[MACE-MPA-0 (machine-learned potential)] tetragonal K2CdGeO4 [No. 82]: bulk modulus K = 47 GPa
[DFT-PBEsol] rhombohedral Pb4N2HCl [No. 166]: enthalpy of formation = 0.2 eV atom⁻¹
[r2SCAN+D3(BJ)] triclinic C2H18CdN2O12S2 [No. 2], -0.8% biaxial strain in the (001) plane (remark: doubtful: the cell isn't fully relaxed): V/N = 9 Å3/atom; vs observed: unstrained C2H18CdN2O12S2 (P-1): volume = 9.09 Å³/atom (293 K, diffraction)
[DFT-PBEsol] YSc2SiC [P4/mmm]: lowest zone-centre optic mode frequency (negative when imaginary) = 84.39 cm^-1
[r2SCANh] monoclinic C3H3IN2O3 [No. 11], at 3 GPa: calculated minimum vertical band gap = 3.267 eV
[HSE06+D3] orthorhombic CO2 [No. 62], at 1 GPa: lowest zone-centre optic mode frequency (negative when imaginary) = 30.94 cm^-1
[MACE-MPA-0 (machine-learned potential)] tetragonal AgSO4 [No. 82] (remark: doubtful: it relaxed to a cell whose proportions differ from the given one's by over 8%; without LO-TO splitting): maximum zone-center phonon frequency (no LO-TO splitting) = 914 cm^-1; vs observed: AgSO4 (beta, monoclinic CuSO4-related, P21/c): highest zone-centre phonon = 1184 cm⁻¹ (powder, Raman spectroscopy)
[DFT (r2SCAN)] tetragonal Zn2VSe4 [No. 82], +2.4% biaxial strain in the (001) plane, other dimensions held: ⟨d_NN⟩ = 2.398 angstrom, shortest V–neighbor distance in the first coordination shell = 2.366 angstrom, largest V–ligand distance in the first coordination shell = 2.366 angstrom
[hybrid DFT (HSE06)] monoclinic AgAu3Sb [No. 15]: calculated band-gap energy = 0.0 eV
[TM] orthorhombic ordered GeSe0.25Te0.75 [No. 26], -1.5% biaxial strain in the (001) plane: calculated band-gap energy = 0.2 eV
[r2SCAN+D3(BJ)] triclinic C7H16F3NO3S [No. 2], at 1 GPa: calculated minimum vertical band gap = 6.980 eV
[DFT (r2SCAN)] Ba2In2O5 [C2/m]: enthalpy of formation = -2.3 eV atom⁻¹
[r2SCAN0] SeO2 [P212121], at 3 GPa: calculated band-gap energy = 5.9 eV
[DFT-PBEsol] Sc6Ni3Zn3BC2 [C2/m]: calculated band-gap energy = 0.0 eV
[DFT (r2SCAN)] HfSiC2 [P63mc]: hole effective mass (harmonic mean over directions) = 0.502 m_0
[PET-OMat-S (machine-learned potential)] rhombohedral Ge4Sn3Se2Te5 [No. 160]: lowest zone-centre optic mode frequency (negative when imaginary) = 20.49 cm^-1
[N12] trigonal PdPt2NiGe2 [No. 156], at 3 GPa: DOS near E_F (about ±0.2 eV) = 0.424 states/eV per atom
[SevenNet-0 (machine-learned potential)] tetragonal NaAlSiSe4 [No. 82]: V/N = 27 Å3/atom
[HSE06+D3] monoclinic C6H4N2O [No. 14], at 1 GPa (remark: doubtful): hole effective mass (harmonic mean over directions) = 3.686 m_0
[rev-vdW-DF2] ZrTiSSe3 [Pm], +0.5% uniaxial strain along [001]: V/N = 23 Å3/atom
[DFT (r2SCAN)] monoclinic Pb5Si4C3 [No. 6], at 0.5 GPa: a = 7.313 angstrom, unit-cell parameter b = 3.921 angstrom, c-axis lattice parameter = 9.604 angstrom, mass per unit volume = 7.147 g cm⁻³, ⟨d_NN⟩ = 2.101 angstrom, shortest C–neighbor distance in the first coordination shell = 1.352 angstrom
[PET-OMat-S+D3(BJ) (machine-learned potential)] monoclinic ZrPt2S2Se4 [No. 8]: bulk modulus K = 45 GPa
[DFT (r2SCAN)] monoclinic ordered Ta0.25Nb0.75As0.5P0.5 [No. 8], +2.25% biaxial strain in the (001) plane: a = 12.34 angstrom, unit-cell parameter b = 3.468 angstrom, c-axis lattice parameter = 6.688 angstrom, mass per unit volume = 8.129 g cm⁻³, ⟨d_NN⟩ = 2.571 angstrom, shortest P–neighbor distance in the first coordination shell = 2.536 angstrom
[SevenNet-0 (machine-learned potential)] tetragonal Sr3Ge2O7 [No. 139]: V/N = 13 Å3/atom